First-principles data

* NbV3O8 in Cmmm: MACE-MPA-0 (machine-learned potential) atomic volume 11 Å3/atom
* Ni3Co4Fe7 in P4/mmm, under an applied pressure of 4 GPa: DFT (PBEsol) atomic volume 11 Å3/atom
* Au2GeCO in Amm2: LAK electronic DOS in a window of about ±0.2 eV centered on the Fermi energy 0.250 states/eV per atom
* sinoite (disilicon dinitride oxide), uniaxially strained by -1% along [100]: DFT (PBE) directional harmonic mean hole mass ⟨1/m_h*⟩⁻¹ 2.551 m_0, strain energy 1.122 meV per atom, uniaxial stress (+ tensile, − compressive) -2.752 GPa
* BaLaAlO4 in I4mm: DFT (PBEsol) ΔH_f -3.2 eV atom⁻¹
* CoRuSi4 in R-3m, under an applied pressure of 8 GPa: DFT (PBEsol) atomic volume 13 Å3/atom
* CoF2 in P42/mnm, -4.5% biaxial strain in the (001) plane: HSEsol magnetization M 0.0 μB/atom
* Nb2HfN3 in P-3m1: PW91 electronic DOS in a window of about ±0.2 eV centered on the Fermi energy 0.442 states/eV per atom
* ordered Sn0.1Ge0.9 in Imm2: SevenNet-l3i5 (machine-learned potential) ΔH_f 0.0 eV atom⁻¹
* Sn2PbBaF8, two-dimensional structure: hybrid DFT (HSE06) theoretical smallest direct gap 5.492 eV
* bcc molybdenum: DFT (PBEsol) atomic volume 15 Å3/atom; vs experiment: volume = 15.58 Å³/atom (diffraction)
* wurtzite aluminum arsenide in P63mc: GW (G₀W₀@PBEsol) theoretical smallest direct gap 2.403 eV; vs experiment: AlAs (zincblende, F-43m): smallest direct gap = 3.14 eV (300 K, transmission)
* Ti3SrCa2O9 in Amm2, uniaxially strained by -3% along [100]: PET-MAD-S 1.6 (machine-learned potential) atomic volume 12 Å3/atom
* NiCo2Si6 in P-3m1, under an applied pressure of 4 GPa: SevenNet-0 (machine-learned potential) atomic volume 13 Å3/atom
* Cu5Pt3 in P-6m2: DFT (r2SCAN) atomic volume 14 Å3/atom
* ordered CuIn0.5Al0.5O2 in P-3m1, +1.5% biaxial strain parallel to (10-10): DFT (PBEsol) (remark: doubtful) strain energy 5.004 meV per atom, mean biaxial stress (tension positive) 5.104 GPa